Compound & Space group & System & expt. & Method & Remark & Result \\
\hline
WS2 & P63/mmc & two-dimensional (2D) nanosheet, 3-layer stack & WS2 (R3m): ionisation energy = 5.74 eV (film, 1 layer) & HSE06 & - & ionization potential 5.54 eV \\
zinc-blende SnC & F-43m & - & - & PBEsol & - & aggregate compressional wave velocity VP 6.085 km/s; transverse acoustic velocity vT in polycrystalline form 3.596 km/s; Debye temperature from elastic constants 471.2 K \\
cotunnite-type BaBr2 (001) & - & thickness t = 14.8 Å & - & PBEsol & - & ionization potential 6.25 eV \\
cubic BaSnO3 & Pm-3m & - & longitudinal speed of sound = 6373 m/s, or 6.373 km/s (cubic, ceramic, about 95% dense, ultrasonic pulse-echo), transverse speed of sound = 3333 m/s, or 3.333 km/s (cubic, single crystal, 298 K, flux-grown), Debye temperature = 522 K (cubic, ceramic, from elastic constants, about 95% dense, ultrasonic pulse-echo) & PET-OMAD-S+D3(BJ) (machine-learned potential) & - & aggregate compressional wave velocity VP 6.314 km/s; transverse acoustic velocity vT in polycrystalline form 3.706 km/s; Debye temperature from elastic constants 510.2 K \\
CaCO (100) & I4mm & thickness t = 5.4 Å & - & PBEsol & - & density of states N(E) averaged over approximately EF ± 0.2 eV 0.678 states/eV per atom \\
Pt3NiS4 (110) & Pmmm & thickness t = 12.0 Å & - & PBE & - & ionization potential 5.36 eV \\
MgCdS2 & P3m1 & (11-20) surface, 8.2 Å film & - & PBEsol & - & mean NN distance 2.418 angstrom; z_max − z_min of the slab's atomic positions 6.586 angstrom; smallest interatomic separation 2.372 angstrom \\
GaAlBi2 (11-20) & P3m1 & thickness t = 6.7 Å & - & optB88-vdW & - & surface energy γ 0.42 J/m^2 \\
NbWMo (001) & Cmcm & thickness t = 6.8 Å & - & PBE & - & density of states N(E) averaged over approximately EF ± 0.2 eV 1.150 states/eV per atom \\
ZnTe & - & - & volume = 28.22 Å³/atom (diffraction) & PBE & - & atomic volume 29.8 Å^3/atom \\
TaMo3S8 & P-6m2 & sulfur-site chlorine (Cl(S)) (site 1 of 4), 1 in every 24 substituted & - & r²SCAN+D3(BJ) & - & a-axis length 3.204 angstrom; c-axis lattice parameter 24.59 angstrom; mean distance between the dopant and its 3 nearest neighbours 2.514 angstrom; atomic volume change ΔΩ/Ω0 -0.154 % \\
orthorhombic ZnSiN2 (100) & Pna21 & thickness t = 7.9 Å & - & AM05 & - & electron affinity χ 3.32 eV \\
GeC3 & P-4m2 & neutral carbon vacancy defect (v(C)) (next to 2 C), 32-site supercell & - & PBE & - & largest host-atom relaxation distance 0.346 angstrom \\
HfZr2N3 & P-3m1 & - & - & PBE & - & B0 254 GPa \\
SnSiGe2 (110) & I-42d & H-terminated 4.2 Å slab & - & LDA & - & electron affinity χ 2.75 eV \\
AuCuSb2 (10-10) & P-3m1 & thickness t = 7.5 Å & - & PBEsol & - & density of states N(E) averaged over approximately EF ± 0.2 eV 0.286 states/eV per atom \\
Hf4SeS3Te4 & P3m1 & two-dimensional (2D) nanosheet, 2-layer stack & - & PBE+D3(BJ) & - & E_vac − EF 4.78 eV \\
TiO2 & Pnma & titanium-site scandium (Sc(Ti)), 1 in every 8 substituted & - & WC & - & total magnetic moment per cell 1 μB; highest spin moment of any atom 0.132 μB \\
α-WO3 & P4/ncc & - & WO3 (P21/c): band gap = 2.7 eV (indirect) & SCAN & - & calculated maximum gap around the Fermi energy 1.444 eV; calculated energy gap between occupied and unoccupied states 1.444 eV \\
PtPdSi2 (010) & Pmc21 & thickness t = 12.0 Å & - & r2SCAN & - & E_vac − EF 4.76 eV \\
InS & P63/mmc & two-dimensional (2D) nanosheet, 3-layer stack & bulk InS (orthorhombic, Pnnm): band gap = 1.9 eV & HSEsol & - & calculated electronic band gap 1.97 eV \\
CaSi2 & - & (11-20)-cut slab, ~8 Å thick & - & PBEsol & - & a-axis length 4.793 angstrom; unit-cell edge length b 6.711 angstrom; mean NN distance 2.624 angstrom; thickness excluding van der Waals radii 6.316 angstrom \\
ZrTiH2 & Pmmm & neutral titanium vacancy defect (v(Ti)), 32-site supercell & - & PBE & - & density of states N(E) averaged over approximately EF ± 0.4 eV 0.605 states/eV per atom \\
PbSO3 & - & two-dimensional (2D) nanosheet & - & PBEsol & - & formation energy from the elements -1.26 eV atom⁻¹ \\
PdCoNi & P3m1 & - & - & PBEsol & - & magnetic moment 0.94 μB/atom \\
TiIrO4 & - & (100)-cut slab, ~10 Å thick ({110} of the parent tetragonal lattice), outermost O replaced by Se & - & PBEsol & - & density of states N(E) averaged over approximately EF ± 0.2 eV 0.631 states/eV per atom \\
Be2Mn (10-10) & P63/mmc & thickness t = 10.7 Å & - & PBEsol & doubtful & E_vac − EF 4.76 eV \\
Ti2RuAl (110) & P4/mmm & thickness t = 8.8 Å & - & PBEsol & - & surface energy γ 2.02 J/m^2 \\
Cd2Hg2ZnS5 (100) & Imm2 & thickness t = 4.1 Å & - & PBEsol & - & ionization potential 5.66 eV \\
LaAuAl3 & I4mm & neutral gold vacancy defect (v(Au)), 25-site supercell & - & PBE & - & density of states N(E) averaged over approximately EF ± 0.4 eV 0.349 states/eV per atom \\
Ge3C & P3m1 & neutral germanium self-interstitial (Ge(i)), 32-atom simulation cell, Ge-rich chemical potentials & - & PBEsol & doubtful: it includes the strain energy of another functional's geometry & formation energy 2.14 eV \\
TiCrSe2 & P-3m1 & - & - & HSE06 & - & highest spin moment of any atom 3.842 μB \\